Calculated properties

| formula | space group | case | functional | result | experiment |
|---|---|---|---|---|---|
| Mg36MnIr17 | P4/mmm | (110)-oriented surface | r2SCAN meta-GGA | surface energy γ 1.54 J/m^2 | - |
| TiNb2C3 | Immm | (010)-oriented surface | r2SCAN meta-GGA | electron work function 3.62 eV | - |
| Zr2GeAsTe2 | P-4m2 | - | r²SCAN+rVV10 | E_exf per unit area 25.6 meV/Å^2; exfoliation energy without dispersion correction 6.24 meV/Å^2 | - |
| Sn3WO6 | C2/c | - | r²SCAN+rVV10 | G 15 GPa; Young's modulus (Y) 38 GPa | - |
| CuZr4S8 | P3m1 | (0001)-oriented surface | the study of adsorption in HSE06 (starting from r²SCAN's structures) | HSE06 adsorption energy of H 0.84 eV; HSE06 adsorption energy of N 0.43 eV; E_ads(H) − E_ads(N) (HSE06) 0.413 eV | - |
| Na2Pd3O4 | Immm | - | DD-r²SCANH with spin-orbit coupling | energy by which the lowest direct gap exceeds the band gap with the DD-r2SCANH functional 0.00 eV | - |
| NiAl2O4 | Imma | (211) surface | r²SCAN+U | surface energy γ 1.71 J/m^2 | - |
| Y2Ir | Pnma | (001) surface | r2SCAN meta-GGA | adsorption energy E_ads of N at the r2SCAN level -1.62 eV | - |
| SnNbO4 | C2/c | - | r2SCAN meta-GGA | G 63 GPa; Young's modulus (Y) 159 GPa | - |
| barium orthothiosilicate (Ba2SiS4) | P2_1/m | - | DD-RSH-CAM with spin-orbit coupling | calculated minimum direct energy gap less the fundamental gap with the dielectric-dependent range-separated hybrid DD-RSH-CAM 0.03 eV | - |
| Y3Hf4N8 | C2/m | - | r2SCAN meta-GGA | bulk elastic modulus 202 GPa | - |
| alpha-SnS | Pnma | (100) surface | HSE06, as a correction to r²SCAN+rVV10 | HSE06-calculated ionization energy (IE) 4.64 eV; electron affinity χ calculated with HSE06 3.46 eV | ionisation energy 4.71 eV (single crystal, (100) face, XPS valence band edge and secondary electron cutoff), electron affinity 3.78 eV (orthorhombic (GeS-type, Pnma), (100) face, photoemission plus optical absorption) |